First-principles data

[HSE06+D3] alpha-tetrafluoromethane (space group C2/c, monoclinic), under 4 GPa pressure: computed VBM–CBM gap = 12.6 eV
[r²SCAN] tetragonal Ba2Ca4O8Ti (space group I4/mmm, tetragonal), cell parameters taken from Ba2Sr4TiO8: mean nearest-neighbor separation = 2.329 Å, avg. NN distance at the Ca site (6 neighbors) = 2.599 Å
[r²SCAN] monoclinic IrTi4Zr (space group C2/m, monoclinic), +2.25% biaxial strain parallel to (001): lattice constant a = 10.03 Å, unit-cell parameter b = 4.629 Å, lattice parameter c = 5.567 Å, theoretical density = 7.407 g cm⁻³, mean nearest-neighbor separation = 2.670 Å, shortest bond length from Zr to its first coordination sphere = 2.783 Å
[LDA] Sr2Rh4CuSb3 (space group P-4m2): N(E) within ~0.2 eV of EF = 0.719 states/eV per atom
[PBEsol] V4MoSi3C8 (space group P3m1), on the lattice of Ta4MoSi3C8: net spin moment = 0.0 Bohr magnetons per atom
[HSE06] cubic lanthanum zirconate (space group Fd-3m, cubic), (111) biaxial strain, ε∥ = +2.4%, ε⊥ = 0: computed VBM–CBM gap = 5.6 eV
[PET-OMat-S (machine-learned potential)] tetragonal Pt5Rh (space group P4/mmm, tetragonal), +1.5% biaxial strain parallel to (001): total energy per atom referenced to zero strain = 4.008 meV/atom, average of the two in-plane principal stresses (tension taken as positive) = 2.692 GPa
[PBEsol] monoclinic Co2FeMnNi6 (space group P2_1/m, monoclinic): formation energy = 0.0 eV atom⁻¹
[PBEsol+D3(BJ)] trigonal arsenic(III) selenide (space group P-3m1, trigonal): bulk elastic modulus = 61 GPa; vs experiment: As2Se3 (amorphous): bulk modulus = 14 GPa (adiabatic)
[r²SCAN] tetragonal Cu2Si2U (space group I4/mmm, tetragonal): atomic volume = 16 Å³ per atom; vs experiment: volume = 15.75 Å³/atom (diffraction)
[HSE06] KRb5Cu2Br4 (space group C2/m), on the lattice of KRb5Au2Br4: computed VBM–CBM gap = 2.6 eV
[r²SCAN] tetragonal AgGdOS (space group P4/nmm, tetragonal), cell parameters taken from GdAgOSe: hole effective mass mh* harmonically averaged over directions = 0.654 m₀, maximum local spin moment = 6.926 μB
[r²SCAN] HfSb (space group P63/mmc): theoretical density = 10.30 g cm⁻³, mean nearest-neighbor separation = 2.870 Å, lattice constant a = 4.102 Å, lattice parameter c = 13.28 Å, avg. NN distance at the Sb site (6 neighbors) = 2.893 Å
[rMS-RPBEl] Fe5Co (space group P2/m): net spin moment = 2.3 Bohr magnetons per atom
[PBEsol] monoclinic GeMn2Si (space group P2_1, monoclinic), (001) biaxial strain, ε∥ = +1.6%, ε⊥ = 0: N(E) within ~0.2 eV of EF = 0.736 states/eV per atom, spin polarisation in the vicinity of the Fermi level = -37.02 %, maximum local spin moment = 1.138 μB, total energy per atom referenced to zero strain = 9.173 meV/atom, average of the two in-plane principal stresses (tension taken as positive) = 7.372 GPa
[HSE06] tetragonal GaHg2NaS4 (space group I-42m, tetragonal): computed VBM–CBM gap = 1.8 eV